DFT results

At the r2SCAN+D3(BJ) level, Nb2Se (P4/nmm, #129) (+2% equibiaxial strain in (001)) shows a V/N of 19.3 Å3/atom. Measurements on unstrained Nb2Se (C2/m) find a volume of 18.51 Å³/atom (diffraction).

At the SG4 level, Li2MgSiS2Te2 (C2, #5) (remark: doubtful) shows a CBM effective mass of 0.52 m_e.